First-principles data

When FeBON (Pmc2$_1$, No. 26) is calculated with r²SCAN, the formation energy is -1.14 eV per atom.
When MnRh$_5$Zn$_2$ (I4/mmm, No. 139) is calculated with r²SCAN, the volume is 13.6 Å³ per atom.
When Sc$_4$RuCu$_2$Al (R$\bar{3}$m, No. 166) is calculated with r²SCAN, the resistivity times mean free path along worst axis is 22.7 ×10⁻¹⁶ Ω m².
We ran r²SCAN on La4P3O4 (Amm2) and found that its interband ε2 (0.5 eV) is 0.00, its interband ε2 (0.75 eV) is 0.10, its interband ε2 (1 eV) is 0.07, its interband ε2 (1.25 eV) is 0.07, its interband ε2 (1.5 eV) is 0.84 and its interband ε2 (2 eV) is 0.92.
Measurements on BiTeBr (P3m1) find a formation enthalpy of -127.2 kJ/mol (298 K, from decomposition vapour pressure data). We ran r2SCAN+rVV10 on BiTeBr (P3m1, No. 156) and found that its formation energy is -0.55 eV per atom.
When Ta$_{12}$Sn$_3$As (Pmmm, No. 47) is calculated with r²SCAN, the mean interband ε2 from 800 to 2500 nm is 35.
When Cu$_2$(NO$_3$)$_4$·5H$_2$O (C2/c, No. 15) is calculated with r2SCAN+rVV10, the hole mass (along b) is 1.4 m_e.
We ran HSE06 on MgNiF$_6$ (R$\bar{3}$m, No. 166) and found that its calculated least direct gap is 4.32 eV and its calculated band gap with spin-orbit coupling is 4.23 eV.